Computed values

- AlBP2 [R3m], +2% uniaxial strain along [11-20]: DFT (LDA) calculated direct gap Eg,dir 1.386 eV
- CuPt-type In0.5Ga0.5P: DFT-HSE06 calculated direct gap Eg,dir 1.567 eV; vs experiment: band gap 1.85 eV (CuPt-ordered, 298 K, ordered alloy, smallest gap observed)
- zinc blende InP, +0.75% uniaxial strain along [001]: LDA (VWN) calculated direct gap Eg,dir 0.401 eV; vs experiment: unstrained InP (F-43m): band gap 1.42 eV (Varshni fit to 0 K)
- MgO3Zn2 [#119], +2% biaxial strain in the (100) plane: GW (G₀W₀@PBE) calculated direct gap Eg,dir 2.780 eV; vs experiment: MgO3Zn2 (alloy, P63mc): band gap 3.99 eV (film, optical transmission)
- As2CaMg2 [#164], +0.75% biaxial strain in the (0001) plane: GLLB-SC calculated direct gap Eg,dir 2.926 eV
- rock salt SeSr [#225], +3% biaxial strain in the (001) plane: optB88-vdW calculated direct gap Eg,dir 2.594 eV; vs experiment: unstrained SeSr (NaCl structure, Fm-3m): smallest direct gap 4.47 eV (2 K, at X)
- 3C-SiC [F-43m], +0.5% biaxial strain in the (001) plane: HSEsol calculated direct gap Eg,dir 5.677 eV; vs experiment: unstrained SiC (cubic, F-43m): smallest direct gap 6.0 eV (300 K)
- As2Cd2Sr [#164]: DFT-r2SCAN calculated direct gap Eg,dir 0.752 eV
- cubic AlP, +2% uniaxial strain along [111], other dimensions held: HSE06@PBE calculated direct gap Eg,dir 3.883 eV; vs experiment: unstrained AlP (F-43m): smallest direct gap 3.62 eV (experimental value from Madelung's handbook)
- zinc blende SeZn, -2% biaxial strain in the (111) plane: GW (G₀W₀@PBE) calculated direct gap Eg,dir 2.414 eV; vs experiment: unstrained SeZn (F-43m): band gap 2.58 eV (298 K, direct)
- wurtzite AlN [#186], -2.25% uniaxial strain along [11-20], other dimensions held: DFT-PBEsol calculated direct gap Eg,dir 4.327 eV; vs experiment: unstrained AlN (2H, P63mc): band gap 6.2 eV (direct)
- ordered In0.5Ga0.5N [#115]: GW (G₀W₀@PBE) calculated direct gap Eg,dir 0.916 eV; vs experiment: In0.5Ga0.5N (alloy, wurtzite, P63mc): band gap 1.75 eV (film, 295 K, optical absorption)